According to r²SCAN, As substituting for Te (site 2 of 3) in Cd<sub>5</sub>HgS<sub>3</sub>Te<sub>3</sub> (P3m1) (site fraction 1/9) has a lattice constant a of 4.365 Å, a lattice constant c of 21.69 Å, a mean distance from the doped site to its 4 nearest neighbours of 2.577 Å and a change in volume per atom of -1.505 %. In experiments on FeI2 (P-3m1), a = 4.04, c = 6.74 Å (CdI2 type). According to rev-vdW-DF2, FeI<sub>2</sub> (P-3m1) has a lattice constant a of 3.960 Å and a lattice constant c of 6.628 Å. At the PBE+D3(BJ) level, ordered Ta<sub>0.5</sub>Nb<sub>0.5</sub>S<sub>2</sub> (P6<sub>3</sub>/mmc) shows a lattice constant a of 3.312 Å and a lattice constant c of 23.02 Å. At the GGA-PBE level, Al<sub>2</sub>Ga<sub>4</sub>InSb<sub>7</sub> (P1) shows a lattice constant a of 4.440 Å, a lattice constant b of 7.679 Å and a lattice constant c of 13.31 Å. According to GGA-PBE, Bi substituting for Cd in CdK<sub>2</sub>Se<sub>4</sub>Si (I-4) (site fraction 1/4) has a lattice constant a of 7.606 Å, a mean distance from the doped site to its 4 nearest neighbours of 2.939 Å and a change in volume per atom of 2.144 %. At the r2SCAN+D3(BJ) level, MoS<sub>4</sub>V (P-6m2) shows a lattice constant a of 3.169 Å and a lattice constant c of 12.17 Å. According to r²SCAN, Si substituting for Ga (site 2 of 2) in GaB2As3 (P3m1) (16.7% Si) has a lattice constant a of 3.557 Å, a lattice constant c of 18.04 Å, a mean distance from the doped site to its 4 nearest neighbours of 2.320 Å and a change in volume per atom of -0.172 %. According to GGA-PBE, Zn substituting for Al in AlN<sub>3</sub>Sc<sub>2</sub> (P4/nmm) (site fraction 1/8) has a lattice constant a of 3.141 Å, a lattice constant c of 13.00 Å, a mean distance from the doped site to its 6 nearest neighbours of 2.249 Å and a change in volume per atom of 0.651 %. In the lab, InSb (F-43m) shows a density of 5.775 g/cm³ (298 K). In the lab, InSb (P63mc) shows a = 4.571, c = 7.522 Å (nanostructure, X-ray diffraction). At the r²SCAN level, wurtzite InSb shows a lattice constant a of 4.624 Å, a lattice constant c of 7.611 Å, a density of 5.574 g/cm³, a mean distance to the nearest neighbour of 2.837 Å and a shortest distance between two atoms of 2.837 Å. According to GGA-PBE, ordered Sc<sub>0.25</sub>In<sub>0.25</sub>Al<sub>0.5</sub>N (Pm) has a lattice constant a of 5.199 Å, a lattice constant b of 3.314 Å and a lattice constant c of 5.914 Å. At the r²SCAN level, Nb substituting for Mo in WMoGeSi3 (P4mm) (1 in 4) shows a lattice constant a of 3.245 Å, a lattice constant c of 7.955 Å, a mean distance from the doped site to its 10 nearest neighbours of 2.645 Å and a change in volume per atom of 1.019 %. According to GGA-PBEsol, SnSiO4 (C2221) has a lattice constant a of 7.210 Å, a lattice constant b of 7.235 Å and a lattice constant c of 7.475 Å. Experimentally, BeF2 (P6222) has a = 4.9, c = 5.38 Å (diffraction). Experimentally, BeF2 (amorphous) has a density of 1.986 g/cm³ (298 K). According to r²SCAN, BeF2 (P6222) has a lattice constant a of 4.864 Å, a lattice constant c of 5.335 Å, a density of 2.143 g/cm³, a mean distance to the nearest neighbour of 1.545 Å and a mean distance from Be to its 4 nearest neighbours of 1.545 Å. At the GGA-PBE level, ordered CdS<sub>0.5</sub>Se<sub>0.5</sub> (P3m1) shows a lattice constant a of 4.287 Å and a lattice constant c of 6.999 Å. According to GGA-PBEsol, ordered Sn<sub>0.5</sub>Ge<sub>1.5</sub>SiN<sub>4</sub> (Pm) has a lattice constant a of 7.968 Å, a lattice constant b of 3.076 Å and a lattice constant c of 8.071 Å. According to GGA-PBEsol, Ga substituting for Al in AlBMo MAB phase (Cmcm) (site fraction 1/10) has a lattice constant a of 3.187 Å, a lattice constant b of 13.95 Å, a lattice constant c of 3.096 Å, a mean distance from the doped site to its nearest neighbour of 2.335 Å and a change in volume per atom of -0.056 %.